{"formula": "OsO2", "sg": "P42/mnm", "xc": "vdW-DF-C09", "volume [Å^3/atom]": 11, "observed": "volume = 10.75 Å³/atom (diffraction)"}
{"formula": "GaBP₂", "sg": "P4̄m2", "xc": "PW91", "calculated Eg (direct) [eV]": 0.320}
{"formula": "ordered BeTe₀.₇₅S₀.₂₅", "sg": "P4̄3m", "xc": "PET-OMAD-S (machine-learned potential)", "volume [Å^3/atom]": 20}
{"formula": "half-Heusler YPtSb", "case": "at a pressure of 1 GPa", "xc": "PET-OMAD-S (machine-learned potential)", "average lattice thermal conductivity at 300 K [W/mK]": 6.920, "average κL at 300 K (isotopically pure) [W/mK]": 6.950}
{"formula": "Hf2Ge", "sg": "I4/mcm", "case": "+1.5% biaxial strain in the (001) plane", "xc": "PBEsol", "remark": "doubtful", "room-temperature resistivity [μΩ·cm]": 27, "observed": "unstrained Hf2Ge (I4/mcm): resistivity = 40 μΩ cm (polycrystal, 293 K, four-probe)"}
{"formula": "BeF2", "sg": "Fm-3m", "xc": "TPSS", "remark": "doubtful: it includes the strain energy of another functional's geometry", "relative total energy (P3121 phase taken as zero) [meV/atom]": 876.9}
{"formula": "NiOsAl₂", "sg": "P4/mmm", "xc": "PBEsol", "vt (polycrystal) [km/s]": 3.488, "Debye characteristic temperature from elastic data [K]": 495.3}
{"formula": "NbAs₂", "sg": "C2/m", "xc": "PBEsol", "volume [Å^3/atom]": 18, "observed": "volume = 18.01 Å³/atom (295 K, diffraction)"}